Relaxed structures from a DFT study of Ti on Zr's site in PbZrO3 (Pbam)

They can include metastable forms and reference structures, such as a clean host or a free molecule. Learned potentials proposed many of the starting structures, and made any amorphous part.

A periodic cell (O48Pb16TiZr15, charge -4), relaxed in HSE06:
80
Lattice="-5.9157 0 8.2202 5.9157 0 8.2202 0 11.8259 0" pbc="T T T"
O -0.108 9.027 1.656
O 0.269 2.764 1.978
Ti 1.126 4.721 2.048
Zr -1.217 7.249 2.109
O -0.66 5.26 2.183
O 0.022 0.036 2.393
Pb 1.544 7.353 3.822
Pb 1.128 1.615 3.876
Pb -1.806 4.247 3.997
O 1.591 4.41 4.048
O -1.269 1.839 4.111
O -1.664 7.572 4.1
O 1.303 10.015 4.102
Pb -1.15 10.328 4.364
O -0.003 11.815 5.848
O -2.928 0.018 5.927
O 0.037 5.977 6.029
O 3.001 11.821 6.022
Zr 4.377 1.483 6.141
O 3.08 3.036 6.142
Zr 1.396 4.521 6.114
O -2.974 5.941 6.102
O -2.972 8.913 6.089
Zr 1.597 10.374 6.137
Zr -1.536 1.486 6.17
O 3.06 5.822 6.221
Zr -1.461 7.331 6.207
O -0.168 9.046 6.239
Zr -4.332 10.376 6.225
O 0.155 2.883 6.337
O -2.876 3.001 6.336
O 2.944 8.87 6.499
Pb 4.202 4.573 7.932
Pb 1.189 1.783 8.138
O -1.187 1.262 8.212
O 4.666 1.367 8.204
O 1.714 4.405 8.206
O -1.483 7.487 8.226
Pb -1.118 10.019 8.185
Pb 4.713 10.171 8.19
O 1.22 10.558 8.206
O -4.594 10.695 8.216
Pb -4.68 1.902 8.271
O -4.319 4.404 8.283
O 4.292 7.164 8.261
Pb 1.933 7.45 8.444
Pb -1.961 4.452 8.47
Pb -4.502 7.353 8.603
O 0.224 2.785 10.075
O 2.905 8.848 10.063
O -0.102 8.989 10.091
Zr 4.38 1.484 10.229
O -2.681 3.05 10.197
O -0.133 5.787 10.217
Zr -1.475 1.384 10.251
O 3.151 3.113 10.322
Zr 1.42 4.488 10.264
O -2.94 5.858 10.258
Zr -1.421 7.375 10.304
O -3.15 8.709 10.264
Zr -4.393 10.411 10.276
Zr 1.596 10.402 10.251
O -2.945 0.011 10.449
O 2.946 0.068 10.389
O 2.739 6.106 10.371
O 0.03 11.803 10.669
Pb -1.963 4.285 12.114
O -1.264 1.828 12.301
O 1.54 4.293 12.335
O -1.16 7.589 12.33
O 1.328 10.003 12.306
Pb 1.138 1.524 12.379
Pb 1.87 7.552 12.351
Pb -1.024 10.306 12.351
O 0.026 0.011 13.955
Zr -1.488 7.398 14.306
Zr 1.422 4.525 14.378
O 0.157 2.854 14.533
O -0.036 5.904 14.509
O -0.151 9.033 14.622

A periodic cell (O48Pb16TiZr15, charge -4), relaxed in DD-RSH-CAM:
80
Lattice="-5.9157 0 8.2202 5.9157 0 8.2202 0 11.8259 0" pbc="T T T"
O -0.115 9.047 1.768
O 0.281 2.741 2.017
Ti 1.189 4.638 2.049
Zr -1.177 7.209 2.116
O -0.569 5.26 2.215
O 0.04 0.056 2.356
Pb 1.551 7.376 3.806
Pb 1.102 1.591 3.858
Pb -1.776 4.207 3.959
O -1.274 1.787 4.104
O 1.654 4.441 4.075
O -1.685 7.432 4.1
O 1.313 10.088 4.109
Pb -1.119 10.313 4.408
O -0.046 11.783 5.897
O -2.934 0.017 5.968
O -2.995 8.898 5.986
O 2.964 0.028 6.081
Zr 4.372 1.444 6.149
Zr 1.384 4.527 6.111
O 0.023 5.959 6.084
Zr 1.607 10.371 6.141
Zr -1.545 1.482 6.166
O 3.15 3.097 6.156
Zr -1.479 7.308 6.199
O -0.188 9.032 6.18
Zr -4.337 10.393 6.218
O 0.173 2.877 6.274
O -2.877 2.998 6.295
O -2.951 5.901 6.283
O 3.014 5.878 6.421
O 2.95 8.882 6.378
Pb 4.152 4.451 7.896
O -1.215 1.408 8.217
O 4.662 1.474 8.203
Pb -4.72 1.911 8.241
Pb 1.152 1.87 8.162
O 1.662 4.251 8.199
O -1.45 7.598 8.221
Pb -1.109 9.985 8.172
Pb 4.73 9.998 8.196
O 1.222 10.417 8.208
O -4.603 10.575 8.208
O -4.321 4.319 8.271
O 4.348 7.492 8.27
Pb -1.998 4.403 8.408
Pb 1.981 7.451 8.442
Pb -4.445 7.39 8.655
O 0.199 2.835 10.149
Zr 4.375 1.456 10.229
O -2.72 3.059 10.246
O -2.892 5.855 10.175
O -0.03 5.88 10.191
O 2.837 6.035 10.161
O 2.779 8.801 10.233
O -0.187 9.061 10.169
Zr 1.557 10.452 10.241
O 2.955 0.051 10.333
Zr -1.494 1.385 10.251
O 3.159 3.096 10.348
Zr 1.436 4.499 10.268
Zr -1.393 7.359 10.289
O -3.178 8.688 10.288
Zr -4.406 10.424 10.278
O -2.948 0.013 10.4
O 0.031 0.029 10.611
Pb -1.949 4.217 12.097
Pb 1.906 7.703 12.249
O -1.293 1.802 12.314
O 1.601 4.382 12.329
O -1.218 7.594 12.323
O 1.292 10.075 12.303
Pb -1.03 10.205 12.338
Pb 1.083 1.547 12.411
O 0.031 0.045 14.007
Zr -1.475 7.384 14.306
Zr 1.423 4.548 14.363
O 0.171 2.865 14.486
O -0.081 5.874 14.525
O -0.154 9.043 14.527
